First-principles data

DFT (r2SCAN) run on KBa2O5As(112) slab in I4/mcm, #140 finished: surface energy σ = 0.57 J/m2
r²SCAN+rVV10 run on gallium aluminum sulfide GaAlS3 in P321, #150 finished: formation enthalpy = -1.01 eV per atom
DFT (r2SCAN) run on intermetallic Y2RuIr(100) slab in Fm-3m, #225 finished: surface energy σ = 2.06 J/m2
DFT (r2SCAN) run on intermetallic ThNiCu2(10-11) slab in R-3m, #166, no spin finished: vacuum work function = 2.98 eV
DFT (r2SCAN) run on praseodymium cobalt silicide PrCoSi in P4/nmm, #129 finished: formation enthalpy = -0.63 eV per atom
r²SCAN+rVV10 run on magnesium beryllium telluride MgBe3Te4 in P-4m2, #115 finished: formation enthalpy = -0.56 eV per atom
DD-r²SCANH with spin-orbit coupling run on CaUO4 in R-3m finished: calculated Eg = 3.91 eV
DFT (r2SCAN) run on Ba4Sb2Te(211) slab in I-42d, #122 (remark: perhaps lowered by a distortion) finished: surface energy σ = 0.51 J/m2
r²SCAN+rVV10 run on ScCsTeSe in P-3m1, #164 finished: total magnetic moment per atom = 0.00 μ_B/atom
r²SCAN+rVV10 run on NaLu2CuSe4 in P2/m finished: density = 6.79 g/cm3, ΔE vs. competing phases = 5 meV atom⁻¹, cohesive energy per atom = 4.79 eV per atom
DFT (r2SCAN) run on Sc2AgZn in P4/mmm finished: V/N = 19.2 A^3/atom
DFT (r2SCAN) run on lanthanum platinum boride LaPt4B in P6/mmm, #191 finished: density = 15.39 g/cm3, ΔE vs. competing phases = 3 meV atom⁻¹, cohesive energy per atom = 6.36 eV per atom, density of states at the Fermi level = 0.28 per eV per atom
DFT (r2SCAN) run on thallium gallium oxide TlGaO2 in R32, #155 finished: G = 23 GPa, elastic modulus (E) = 61 GPa
G₀W₀@r²SCAN run on lithium lanthanum antimonide Li3LaSb2 in P-3m1, #164, start: r²SCAN finished: G0W0-corrected r2SCAN minimum direct band gap = 1.22 eV, difference between the direct and fundamental band gaps (G0W0 from r2SCAN) = 0.82 eV
DFT (r2SCAN) run on Al9Mg7Sr2BaCsN16 in P1, #1 finished: V/N = 12.6 A^3/atom
r²SCANh run on Ta9Y3O26F in P21/m, #11 (remark: the magnetic order is undecided) finished: total magnetic moment per atom = 0.03 μ_B/atom
DFT (r2SCAN) run on Sc3Ru4Al12 in P63/mmc finished: V/N = 15.9 A^3/atom
DFT (r2SCAN) run on sodium lanthanum titanium oxide NaLaTi2O6 in R32, #155 finished: V/N = 11.5 A^3/atom
DFT (r2SCAN) run on La2NS in R-3m finished: density = 6.16 g/cm3, ΔE vs. competing phases = 33 meV atom⁻¹, cohesive energy per atom = 5.87 eV per atom, density of states at the Fermi level = 0.44 per eV per atom
DFT (r2SCAN) run on chromium tungsten oxide Cr2WO6 in P-31m, #162 finished: V/N = 9.9 A^3/atom [lab value: Cr2WO6 (P42/mnm): volume = 10.28 Å³/atom (diffraction)]
r²SCAN+rVV10 run on potassium tin chloride KSnCl3 in Pna21, #33, (102) slab finished: surface energy σ = 0.22 J/m2
DFT (r2SCAN) run on intermetallic Ni5Zn3Ga2 in R-3m, #166 finished: bulk modulus B = 173 GPa
optB88-vdW run on ZnNb5S12 in P2/c finished: density = 4.24 g/cm3, ΔE vs. competing phases = 119 meV atom⁻¹, density of states at the Fermi level = 0.58 per eV per atom
DFT-PBEsol run on calcium zirconium niobium nitride CaZr20Nb6N27 in Fm-3m, #225, neutral missing nitrogen atom, N-rich finished: formation enthalpy = 1.15 eV
the study of doping limits (r²SCAN+rVV10, against HSE06's band edges) run on Ag3NbS4 in P-43m finished: p-type Fermi level limit above Ev = 0.16 eV, n-type doping limit below the CBM = 0.87 eV, lower of the n-type and p-type doping limits = 0.16 eV
DFT (r2SCAN) run on Os4ZnGa6Si in P2 finished: density = 12.69 g/cm3, ΔE vs. competing phases = 78 meV atom⁻¹, cohesive energy per atom = 4.83 eV per atom
DFT (r2SCAN) run on Ti5C4As in P63/mmc, #194, rich: C finished: surface formation energy of the most favourable termination of the easiest face at the C-rich extreme = 0.70 J/m2, C-rich-limit work function ϕ of the energetically favoured termination of the easiest-to-form face = 5.56 eV
DFT (r2SCAN) run on intermetallic KPt63 in Fm-3m, #225 finished: density = 20.78 g/cm3, ΔE vs. competing phases = 52 meV atom⁻¹, cohesive energy per atom = 5.57 eV per atom, density of states at the Fermi level = 1.65 per eV per atom
r²SCAN+rVV10, against HSE06's band edges run on Bi4GeS7 in P-3m1, #164, hydrogen interstitial finished: depth of the defect's deepest level from the nearer band edge = 0.02 eV, EC − ED = 0.02 eV, acceptor transition level relative to the valence band maximum = 1.25 eV, E_f(H_i⁺, EF = E_VBM) = 0.11 eV
DFT (r2SCAN) run on titanium vanadium carbide TiVC in R-3m, #166 finished: G = 76 GPa, elastic modulus (E) = 201 GPa
DFT (r2SCAN) run on intermetallic Tb2Ni2Al in Immm, #71 finished: bulk modulus B = 97 GPa
DFT (r2SCAN) run on nickel zinc nitride Ni12Zn4N3 in Im-3m, #229 finished: density = 8.44 g/cm3, ΔE vs. competing phases = 8 meV atom⁻¹, cohesive energy per atom = 4.17 eV per atom, density of states at the Fermi level = 0.62 per eV per atom